Task: estimate the HSEsol result for YMnIr2Al (I-4m2, tetragonal) (remark: not the ground state).
Answer: density of states within about 0.2 eV of the Fermi level 0.392 states/eV per atom, spin polarisation near the Fermi level -11.74 % and largest spin moment on one atom 4.011 μB

Q: What does r2SCAN+SOC give for ordered AlP0.75Sb0.25 (R3m, rhombohedral)?
A: The volume is 22.6 Å³ per atom.

Q: What does DFT-PBEsol give for NbW3RuC5 (P3m1)?
A: The density of states within about 0.2 eV of the Fermi level is 0.277 states/eV per atom, the shear modulus (Hill average) is 225.5 GPa, the Young's modulus (Hill average) is 562.3 GPa, the elastic constant C11 is 633.3 GPa, the elastic constant C12 is 236.3 GPa and the elastic constant C13 is 189.9 GPa.

Q: What does DFT-PBEsol give for MgZn2As2 (P-3m1, trigonal) (same cell size and shape as MgZn2P2) (remark: doubtful: the gap is so narrow that the bands may be crossed or inverted)?
A: The theoretical band gap is 0.08 eV.

Q: What does DFT-PBEsol give for Sc2TeSeH2 (P-6m2)?
A: The elastic Debye temperature is 482.9 K.

Task: estimate the AM05 result for HgZnPb2As4 (I-4, tetragonal) (remark: doubtful: it includes the strain energy of another functional's geometry).
Answer: formation energy 0.07 eV per atom

Q: What does rev-vdW-DF2 give for ordered Sc0.5Al0.5N (P3m1, trigonal) (ε_[11-20] = -0.75%, uniaxial)?
A: The theoretical smallest direct gap is 3.093 eV.

Task: estimate the DFT-r2SCAN result for Pb3ZnTe4 (C2/m, monoclinic).
Answer: formation energy -0.40 eV per atom

Q: What does DFT-HSE06 give for Ti2Os3P2 (R3m, rhombohedral)?
A: The theoretical band gap is 0.57 eV.

Q: What does DFT (LDA) give for Xe (Pm-3n, cubic) (remark: without LO-TO splitting)?
A: The highest zone-center phonon is 81 cm⁻¹.

Task: estimate the DFT-HSE06 result for Pb2ZnSSe2 (Imm2, orthorhombic) (remark: doubtful: the gap is so narrow that the bands may be inverted).
Answer: electron effective mass 0.22 electron masses

Q: What does PBEsol+D3(BJ) give for Cs2TeBr3Cl3 (Cm, monoclinic)?
A: The hole mass (harmonic mean over directions) is 1.227 m_e.

Task: estimate the DFT-r2SCAN result for CaAg2Zn2 (I4/mmm, tetragonal).
Answer: formation energy -0.20 eV per atom

Task: estimate the SG4 result for PdSnSe2 (R-3m) (remark: without LO-TO splitting).
Answer: highest zone-center phonon 155 cm⁻¹

Task: estimate the DFT-r2SCAN result for Ta3W5 (P4/mmm).
Answer: theoretical band gap 0.00 eV

Q: What does rMGGAC give for Na2AgF3 (Immm)?
A: The electron effective mass is 0.57 electron masses.

Task: estimate the DFT-PBEsol result for Sn2Ge3S2Te3 (Cm) (+1% uniaxial strain along [100]).
Answer: energy relative to the unstrained cell 0.332 meV/atom and uniaxial stress, positive in tension 0.418 GPa

Q: What does PET-OMAD-S (machine-learned potential) give for Ag2AlBSe4 (I-4)?
A: The volume is 21.3 Å³ per atom.

Q: What does PET-OMAD-S (machine-learned potential) give for Ti6AuPd (Pm-3, cubic) (remark: without LO-TO splitting)?
A: The highest zone-center phonon is 286 cm⁻¹.

Q: What does DFT (LDA) give for AgSeF6 (Fm-3m, cubic) (remark: without LO-TO splitting)?
A: The highest zone-center phonon is 498 cm⁻¹.

Task: estimate the DFT-HSE06 result for PdPtSn2 (Pmn21, orthorhombic).
Answer: longitudinal speed of sound in a polycrystal 3.918 km/s, transverse speed of sound in a polycrystal 1.981 km/s and elastic Debye temperature 246.3 K

Q: What does r2SCAN+SOC give for Ta5Rh (P4/mmm, tetragonal)?
A: The formation energy is -0.20 eV per atom.

Q: What does HISS give for Sn5SSe3Te (R3m) (+1.5% uniaxial strain along [0001], other dimensions held) (remark: doubtful: a control may not isolate what it is meant to, or may not be quite as described)?
A: The theoretical smallest direct gap is 0.504 eV, the energy relative to the unstrained cell is 0.660 meV/atom and the uniaxial stress, positive in tension is 0.432 GPa.

Task: estimate the DFT (LDA) result for Ag5Sn (R32, rhombohedral).
Answer: bulk modulus 122 GPa

Q: What does DFT-PBEsol give for GdSnC (P4/nmm, tetragonal) (remark: without LO-TO splitting)?
A: The highest zone-center phonon is 465 cm⁻¹.

Q: What does mBJ give for MgIn2Se2Te2 (C2, monoclinic)?
A: The theoretical band gap is 1.88 eV.

In the lab, Ir0.5Pt0.5 (fcc solid solution, Fm-3m) shows a bulk modulus of 321 GPa (300 K, synchrotron XRD in diamond anvil cell).
Q: What does PET-OMAD-S (machine-learned potential) give for PtIr (Pmmn)?
A: The bulk modulus is 301 GPa.

Q: What does HISS give for ZrNb4VN6 (R3)?
A: The theoretical band gap is 0.00 eV.

Task: estimate the PBEsol+SOC result for Pt8B3C (P422, tetragonal) (same cell size and shape as Fe8B3C).
Answer: density of states within about 0.4 eV of the Fermi level 0.368 states/eV per atom

Q: What does BLYP give for CsCl-type CaPd?
A: The density of states within about 0.2 eV of the Fermi level is 0.384 states/eV per atom.

Experimentally, Au (Fm-3m) has a volume of 16.96 Å³/atom (diffraction).
Q: What does r2SCAN+rVV10 give for face-centered cubic Au?
A: The volume is 17.4 Å³ per atom.

Q: What does DFT-r2SCAN give for Y3Zr2TiN6 (C2/m)?
A: The mean distance from Ti to its 6 nearest neighbours is 2.242 Å and the mean distance from Zr to its 6 nearest neighbours is 2.278 Å.